PET-MAD-S 1.6 (machine-learned potential) run on GaAlP2 (space group R3m) finished: formation energy = -0.6 eV/atom
HSE run on ZnSnN2 (space group Pca21) finished: computed band gap = 0.8 eV
mBJ run on monoclinic ScGa4Al3N8 (space group Pm, monoclinic), -2% [100] uniaxial strain finished: mean electron effective mass = 0.31 m_e
LDA run on hcp cadmium metal finished: volume = 20 Å³/atom; vs measured: volume 21.59 Å³/atom (diffraction)
GGA-PBEsol run on FeAsS (space group P21/c) finished: volume = 14 Å³/atom; vs measured: volume 14.62 Å³/atom (diffraction)
SevenNet-l3i5 (machine-learned potential) run on monoclinic Au3InBi (space group P2/m, monoclinic), under biaxial strain of -1% in the (001) plane finished: volume = 24 Å³/atom
HSE06@PBE run on trigonal ordered Mg0.5Zn0.5Te (space group P3m1, trigonal) finished: computed smallest direct gap = 2.142 eV
revPBE run on TiVSi4 (space group Amm2) finished: density of states within about 0.2 eV of the Fermi level = 0.499 states/eV per atom